First-principles data

the aluminum niobate(010) surface in Pbcn (16.9-Å-thick slab) was studied in HSE06@PBE, where its calculated band gap equals 4.66 eV. boron oxide in R-3c was studied in r2SCAN+rVV10, where its volume equals 9.6 Å³/atom. Experimentally, B2O3 (P3121) has a volume of 9.05 Å³/atom (diffraction). Within GGA-PBEsol, the η-Sn4Au(001) surface in Ccce (13.1-Å-thick slab) (remark: doubtful) is found to have a density of states within about 0.2 eV of the Fermi level of 0.522 states/eV per atom. Within optB86b-vdW, the cadmium indium selenide(101) surface in I-42m (10.6-Å-thick slab) is found to have a calculated band gap of 0.95 eV. In the lab, bulk CdIn2Se4 (phase not stated) shows a band gap of 1.55 eV (298 K). Within WC, neutral F_{i} in WTaS4 in P-6m2 (simulation box of 24 atoms) (remark: doubtful) is found to have a density of states within about 0.4 eV of the Fermi level of 0.155 states/eV per atom. the face-centered cubic aluminum(111) surface (9.3-Å-thick slab) was studied in GGA-PBE, where its work function equals 4.03 eV. In the lab, it shows a work function of 4.25 eV (single crystal, (111) face, clean surface). Within AM05, neutral Fe_{Ta} in lead iron tantalate in Fm-3m (simulation box of 40 atoms) (remark: not the ground state; doubtful: the moment doesn't fit the electron count, so bands are partly filled on this k-mesh) is found to have a calculated gap between filled and empty levels of 0.000 eV. Within GGA-PBE, ZnCdSe2 in R3m is found to have an energy of formation of -0.65 eV/atom. Within r2SCAN+rVV10, a neutral Si vacancy (next to 6 As, 3 Co and 1 Ni) in CoNiSi2As2 in R3m (24-atom cell) is found to have a density of states within about 0.4 eV of the Fermi level of 0.436 states/eV per atom. A 2D form of AsP was studied in GGA-PBE, where its ionization energy equals 4.50 eV. Within HSE06, C_{N} (site 1 of 5) in In2Sc2YN5 in Imm2 (1 in every 15 substituted) (remark: doubtful) is found to have a calculated widest gap near the Fermi level of 0.691 eV. Within PBE+D3(BJ), a 2D form of BiSb5Te9 in Cm (1 monolayer) is found to have an electron affinity of 4.19 eV. Within GGA-PBEsol, neutral O_{i} in Al2GaInO6 in R3 (simulation box of 40 atoms) is found to have a largest shift of a host atom of 0.771 Å. A film with its surfaces parallel to the (110) planes of Au2La (~8 Å thick, outermost Au replaced by Pd) was studied in GGA-PBE, where its calculated band gap equals 0.00 eV. Within GGA-PBEsol, the Ge5Si2C(11-20) surface in P3m1 (3.8-Å-thick slab) is found to have an electron affinity of 4.39 eV. Neutral Ge_{Si} in GeSiCSn in R3m ((0001) biaxial strain ε = -2% (indexed on the ordered crystal's axes), 28 atoms per cell, elemental reference states) was studied in GGA-PBE, where its defect formation energy equals 0.48 eV.